Computed values

[r2SCAN meta-GGA] MgCdZn2S4 in P3m1, +2% biaxial strain in the (0001) plane: atomic volume = 22 Å³/atom
[MACE-MPA-0 (machine-learned potential)] ScPb₂BiO₆ in Amm2, #38: atomic volume = 15 Å³/atom
[DFT-LDA] ordered Ga₀.₇₅Al₀.₂₅Sb in Amm2, #38: atomic volume = 28 Å³/atom
[DFT (PBE)] ordered AlP₀.₇₅As₀.₂₅ in Amm2, #38: atomic volume = 21 Å³/atom
[DFT (PBEsol)] Ni3Sb in Pm-3m: atomic volume = 12 Å³/atom [lab value: Ni3Sb (Pmmn): volume 13.02 Å³/atom (diffraction)]
[DFT (PBE)] ordered MgSn₀.₅Ge₀.₅O₃ in R3, #146: atomic volume = 11 Å³/atom
[MEAM (force field)] MnFe₃ in Pm-3m, #221, +0.5% biaxial strain in the (001) plane: atomic volume = 12 Å³/atom
[MACE-MPA-0 (machine-learned potential)] Al₃NPAs in P3m1, #156, -1.5% uniaxial strain along [0001]: atomic volume = 18 Å³/atom
[DFT (PBEsol)] AuAg2In3 in Fmm2: atomic volume = 21 Å³/atom
[DFT-LDA] Cs₂SnPbCl₃Br₃ in Pm, #6, at 4.5 GPa (remark: doubtful: it relaxed to a cell whose proportions differ from the given one's by over 8%): atomic volume = 29 Å³/atom
[WC] WMoO6 in Pmm2: atomic volume = 14 Å³/atom
[DFT (PBE)] HfTi₆C₇ in R-3m, #166, -1.5% biaxial strain in the (0001) plane: atomic volume = 10 Å³/atom